Simulation summary

Ag3AlF8 [C222], -1% uniaxial strain along [100]; PBEsol; calculated E_gap: 0.0 eV
trigonal CsGeBiI6 [P312]; r2SCAN; bulk modulus B: 9 GPa
rhombohedral BaTiP2 [R-3m]; rev-vdW-DF2 (remark: doubtful: it includes the strain energy of another functional's geometry); ΔE_f: -1.0 eV per atom
hexagonal TiCu2Al [P6_3/mmc], +1.5% isotropic strain within the (0001) plane; r2SCAN; lattice parameter a: 4.170 Å; c-axis lattice parameter: 7.542 Å; ρ: 5.907 g/cm³; average nearest-neighbor distance: 2.482 Å; shortest bond length from Al to its first coordination sphere: 2.498 Å; largest Al–ligand distance in the first coordination shell: 2.498 Å
cubic Heusler Mn3Ga; PBEsol (remark: not the ground state); electronic density of states near the Fermi level (within about 0.2 eV): 1.366 states/eV per atom; mean Fermi velocity ⟨v_F⟩: 1.535 10⁵ m/s; DOS spin polarization near E_F: 29.86 %; Hill-averaged shear modulus G_H: 87.10 GPa; polycrystalline Young's modulus (Hill): 231.6 GPa; maximum atom-resolved spin moment: 1.181 μ_B; vs measured: Mn3Ga (D0_22, I4/mmm): ordered moment 3.29 μB (for Mn, 2b site, total magnitude, tilted 21 deg from c-axis, neutron diffraction)
LiSnNO [Pmmn], on the lattice of LiTiNO; PET-OMAD-S (machine-learned potential); Hill-averaged shear modulus G_H: 120.1 GPa; polycrystalline Young's modulus (Hill): 304.5 GPa; Voigt-Reuss-Hill Poisson ratio ν_VRH: 0.268; polycrystalline longitudinal sound velocity: 7.247 km s⁻¹; v_t (polycrystal): 4.080 km s⁻¹; θ_D^el: 650.7 K
IrGe [Pnma]; PET-OMAD-S (machine-learned potential); cell volume per atom: 15 Å³ per atom; vs measured: volume 15.37 Å³/atom (diffraction)
orthorhombic YGaO3 [Imma]; SevenNet-0+D3(BJ) (machine-learned potential); cell volume per atom: 11 Å³ per atom